DFT results

[DFT (r2SCAN)] MgTe (F-43m), +2.4% uniaxial strain along [110]: volume per atom = 34.0 Å^3/atom [lab value: unstrained MgTe (P63mc): volume = 33.00 Å³/atom (diffraction)]
[DFT-PBEsol] Al2Au2S2TeSe (P1, No. 1): volume per atom = 23.2 Å^3/atom
[hybrid DFT (HSE06)] Mo2NbSi6 (C222, No. 21), +2% biaxial strain in the (001) plane: volume per atom = 14.0 Å^3/atom
[MACE-MPA-0 (machine-learned potential)] MnScKCl6 (P312, No. 149) (remark: doubtful: it relaxed to a cell whose proportions differ from the given one's by over 8%): volume per atom = 31.1 Å^3/atom